formula	symmetry	case	method	remark	result	experiment
PdPt2Te3	Cmc21, no. 36	-	PET-OMat-S (machine-learned potential)	-	K_0 95 GPa	-
β-tin	-	-	PET-OMAD-S (machine-learned potential)	without LO-TO splitting	highest optical phonon frequency at Γ 130 cm⁻¹	highest zone-centre phonon = 125.1 cm⁻¹ (beta-Sn, body-centred tetragonal, 300 K, Raman scattering)
WVSi2	Pmc21, no. 26	-	LDA	doubtful: it includes the strain energy of another functional's geometry	formation energy per atom -0.27 eV per atom	-
InGa2As2Bi	P3m1	-	PET-OMat-S (machine-learned potential)	-	K_0 42 GPa	-
NbZrGe2O8	Pmm2, no. 25	-	MACE-MPA-0 (machine-learned potential)	doubtful: it includes the strain energy of another functional's geometry	formation energy per atom -2.25 eV per atom	-
WMoO6	P4cc, no. 103	-0.5% biaxial strain in the (001) plane	PBE	doubtful: the result may have an error that comes from the set-up or the analysis	CBM effective mass 0.24 m_0	-
Al3P2As	Imm2	-0.75% uniaxial strain along [001]	PBEsol	-	lowest zone-centre optic mode frequency (negative when imaginary) 106.0 cm⁻¹; average high-frequency dielectric constant 8.716	-
Cu2GaInO4	P-3m1	-	HSE06	-	calculated minimum direct band gap 3.015 eV	-
BaAl2HfO6	R3, no. 146	-	PET-OMat-S (machine-learned potential)	-	K_0 141 GPa	-
Ga3As2Sb	Imm2	-	PBE	-	density ρ 5.170 g/cm^3; ⟨d_NN⟩ 2.520 Å; a-axis lattice constant 4.181 Å; b 12.53 Å; unit-cell edge length c 5.898 Å; mean bond length between the Ga site and its 4 nearest neighbours 2.559 Å	-
Sr2TiCoO6	P4/mmm, no. 123	-	PBEsol	-	atomic volume 11.1 A^3/atom	-
lithium bismuthide	P63/mmc, no. 194	-	PBE	-	formation energy per atom -0.47 eV per atom	Li3Bi (Fm-3m): formation enthalpy = -230 kJ/mol
Zn2GeO3	P3m1, no. 156	-	LDA	-	CBM effective mass 0.77 m_0	-
Na2Li2OTe	R3m, no. 160	-	PBEsol	doubtful	harmonic mean of the directional hole effective masses 0.483 m_0	-
Al3As2Sb	P3m1, no. 156	-	PET-OMAD-S (machine-learned potential)	-	lowest zone-centre optic mode frequency (negative when imaginary) 53.35 cm⁻¹	-
Mn3Co3Sn2	P4mm, no. 99	-	PBEsol	not the ground state	formation energy per atom 0.10 eV per atom	-